First-principles data

r2SCAN run on 6R-CaSi2 (R-3m) finished: atomic volume = 21.9 A^3/atom; vs expt.: CaSi2 (P-3m1): volume = 22.25 Å³/atom (diffraction)
r2SCAN run on InHf4N3 (P63/mmc) finished: atomic volume = 14.1 A^3/atom
r2SCAN run on D03 Fe3Ge finished: atomic volume = 11.9 A^3/atom; vs expt.: Fe3Ge (P63/mmc): volume = 12.21 Å³/atom (diffraction)
r2SCAN+rVV10 run on Cd2GeSiAs4 (I-4) finished: atomic volume = 24.3 A^3/atom
r2SCAN run on Pb6SrBa (R3m) finished: atomic volume = 33.3 A^3/atom
r2SCAN run on Hf3C2Sb (P6_3/mmc) finished: atomic volume = 15.7 A^3/atom
r2SCAN+rVV10 run on LiN3 (C2/m) finished: atomic volume = 10.4 A^3/atom
r2SCAN run on Al3CuY2 (R-3m) finished: atomic volume = 19.3 A^3/atom
r2SCAN run on Cu2SrO2 (I4_1/amd) finished: atomic volume = 14.6 A^3/atom
r2SCAN run on Bi2CoZr6 (P-62m) finished: atomic volume = 22.1 A^3/atom
r2SCAN run on tetragonal AlPt3 (P4/mbm) finished: atomic volume = 14.8 A^3/atom
r2SCAN+rVV10 run on CsIr2Sb2 (I4/mmm) finished: atomic volume = 27.3 A^3/atom
r2SCAN run on Nb6SnSb (Pm-3) finished: atomic volume = 18.5 A^3/atom
r2SCAN run on HfCuSi2 (P4/nmm) finished: atomic volume = 15.1 A^3/atom
r2SCAN run on MoHfP (P-62m) finished: atomic volume = 15.6 A^3/atom
r2SCAN run on LaSi2 (P6/mmm) finished: atomic volume = 21.7 A^3/atom